compound & symmetry & system & method & remark & volume [Å³/atom] & observed \\
\hline
orthorhombic Cs$_{2}$CoC$_{2}$O$_{6}$ & Fdd2 & - & PBE+U & - & 18.9 & - \\
tetragonal HfNbNi$_{2}$ & P4/mmm & at 6 GPa & DFT-PBE & - & 14.8 & - \\
orthorhombic TaW$_{2}$Mo$_{2}$ & Fmm2 & - & PET-OMat-S (machine-learned potential) & - & 16.4 & - \\
tetragonal Ta$_{4}$CBr & P4mm & - & vdW-DF-cx & - & 16.9 & - \\
In2Al5P7 & R3m & - & DFT-PBE & - & 22.7 & - \\
hexagonal Li$_{2}$CO$_{3}$ & P6$_{3}$/m & - & revPBE+D3 & - & 9.0 & Li2CO3 (C2/c): volume 9.88 Å³/atom (diffraction) \\
trigonal CrMoN$_{2}$ & P-3m1 & P-3m1 order with 62% unlike pairs & DFT-PBE & doubtful: the cells may differ in a second way, such as a distortion that only some of them made, so their differences needn't come from the stated change & 9.2 & - \\
Hf3ZrCN3 & R3m & +0.5% uniaxial strain along [0001] & DFT (LDA) & - & 11.6 & - \\